Computed values

PuGaSn (P6/mmm), 1 + 1 superlattice; vdW-DF-cx; calculated energy gap: 0.00 eV
MoWPt4 (Pmmm), 1 + 1 superlattice; OFR2; calculated energy gap: 0.00 eV
Ca2Pb4Te3Se3 (Pmmm), 1 + 1 superlattice; DFT (LDA); calculated energy gap: 0.71 eV
Si2Ge2N4SO (Cm), 2 + 2 superlattice; evGW0@r²SCAN; calculated energy gap: 5.78 eV
Nb4P2BN (P-6m2), 2 + 2 superlattice; rSCAN; calculated energy gap: 0.00 eV
CdHgSn2Se2 (Pccm), 1 + 1 superlattice; DFT-HSE06; calculated energy gap: 0.00 eV
Cu2InAlS2TeSe (P1), 2 + 2 superlattice; CAM-B3LYP; calculated energy gap: 4.19 eV
TaAsP (Cm); DFT-HSE06 (remark: doubtful: so small a gap may close between the k-points); calculated energy gap: 0.02 eV
TiNbMoCu (Pmmm), 1 + 1 superlattice; WC; calculated energy gap: 0.00 eV
AgAuIn4 (P4/mbm), 2 + 2 superlattice; vdW-DF-cx; calculated energy gap: 0.00 eV
HfZrAl3 (C2), 4 + 4 superlattice; LAK; calculated energy gap: 0.00 eV
rock salt SrO; GW (G0W0@r²SCAN); calculated energy gap: 5.08 eV; vs experimental value: band gap 5.8 eV
3R-MoSe2; GFN1-xTB (tight binding); calculated energy gap: 1.31 eV; vs experimental value: MoSe2 (R3m): optical gap 1.54 eV (nanostructure, 1 layer, photoluminescence)
GeSe2 (P42/nmc); DFT (LDA); calculated energy gap: 0.00 eV; vs experimental value: GeSe2 (amorphous): optical gap 2.18 eV (298 K, Tauc gap)
rutile-type ZrO2 (P42/mnm); DFT-HSE06; calculated energy gap: 5.25 eV; vs experimental value: ZrO2 (phase not stated): band gap 5.8 eV (indirect)
Sc4FeCo (I422); HISS; calculated energy gap: 0.00 eV